Computed values

- tetragonal K2BiTaO6 in P4/mbm, #127: HSE computed bandgap 0.61 eV
- monoclinic BaFe(SO4)2 in C2/m, #12: r2SCAN+U D_calc 3.74 g/cm^3, energy above the lowest-energy combination of other phases 21 meV/atom
- NbWC2 in Pnma: GGA-PBE formation enthalpy -0.14 eV per atom
- KGaCr2O8 in C2/m: r²SCAN volume per atom 14.8 Å^3/atom
- calcite-type CrBO3: r2SCAN+U (remark: the magnetic order is undecided) largest site-resolved magnetic moment 2.49 μB, saturation magnetic polarisation Js 0.81 T, energy of the lowest non-ferromagnetic order relative to the ferromagnetic state 0.0 meV per magnetic atom
- wurtz-stannite Cu2ZnSiS4: DD-RSH-CAM with spin-orbit coupling computed difference between the lowest direct and fundamental band gaps (E_dir − Eg) in DD-RSH-CAM 0.00 eV
- rhombohedral U3AsN4 in R-3m, #166: r²SCAN D_calc 11.39 g/cm^3, cohesive energy Ec 6.38 eV per atom, D(EF) 0.43 per eV per atom
- hexagonal PaBeGe in P63/mmc, #194: r²SCAN (remark: the magnetic order is undecided) largest site-resolved magnetic moment 0.55 μB, saturation magnetic polarisation Js 0.16 T, magnitude of the spin polarisation of the Fermi-level density of states 9 %, energy of the lowest non-ferromagnetic order relative to the ferromagnetic state 3 meV per magnetic atom
- ilmenite CdTiO3 in R-3, #148: HSE total magnetic moment per atom 0.00 μB/atom
- La3Pt2Ge5 in Cmcm: r²SCAN volume per atom 22.4 Å^3/atom
- monoclinic TiSBr in P21/m, #11: r²SCAN total magnetic moment per atom 0.00 μB/atom
- orthorhombic GdPdSi in Pnma, #62: r²SCAN total magnetic moment per atom 0.00 μB/atom
- Bi2O2S in Pnnm: HSE computed smallest valence-to-conduction band separation at the same k-point 2.04 eV
- CsPb2RhO6 in P-31m: r2SCAN+rVV10 volume per atom 19.9 Å^3/atom
- trigonal CuScSe2 in P3m1, #156: r²SCAN formation enthalpy -1.28 eV per atom
- monoclinic LaCuS2 in P21/c, #14: r²SCAN volume per atom 20.8 Å^3/atom [experiment: volume = 20.86 Å³/atom (diffraction)]
- cubic KZnH3 in Pm-3m, #221: r²SCAN D_calc 3.22 g/cm^3, energy above the lowest-energy combination of other phases 107 meV/atom, cohesive energy Ec 1.99 eV per atom, D(EF) 0.05 per eV per atom
- CoVO3F in Pc: r2SCAN+U computed bandgap 1.94 eV
- monoclinic RbNi(SeH)Se in P21/m, #11: r²SCAN ε_elec from r2SCAN 5.66
- KSnCl3 in Pnma: G0W0@r2SCAN computed smallest vertical QP gap minus fundamental QP gap (G₀W₀ without e–h interaction) 0.18 eV
- cubic Ba2InReO6 in Fm-3m, #225: r²SCAN volume per atom 14.0 Å^3/atom
- trigonal Cr2CCl2 in P-3m1, #164: r²SCAN computed smallest valence-to-conduction band separation at the same k-point 1.47 eV
- tetragonal CaHfAu2Ge2 in P-4m2, #115: GGA-PBE volume per atom 22.0 Å^3/atom
- monoclinic Sr2CuGe2O7 in C2/c, #15: r²SCAN computed bandgap 1.67 eV
- orthorhombic Th2AsON in Cmme, #67: HSE total magnetic moment per atom 0.00 μB/atom
- hexagonal TiAs in P63/mmc, #194: the RPA on formation and cohesion (on PBEsol's orbitals) (remark: from hcp Ti and grey As) compound formation energy from RPA total energies -0.98 eV per atom
- MnSeO4 in I-4: r2SCAN+U total magnetic moment per atom 0.00 μB/atom
- NaFe2O3 in P21: r2SCAN+U computed smallest valence-to-conduction band separation at the same k-point 1.76 eV
- orthorhombic MnP2 in Pnnm, #58: GGA-PBE formation enthalpy -0.45 eV per atom
- monoclinic MnFeF6 in C2, #5: r2SCAN+U D_calc 3.70 g/cm^3, energy above the lowest-energy combination of other phases 9 meV/atom
- rhombohedral ordered Bi2Te1.5Se1.5 in R3m, #160: r2SCAN+D4 total magnetic moment per atom 0.00 μB/atom
- tetragonal Cs5AuSn4 in P4/n, #85: r²SCAN D_calc 4.29 g/cm^3, energy above the lowest-energy combination of other phases 74 meV/atom, cohesive energy Ec 2.32 eV per atom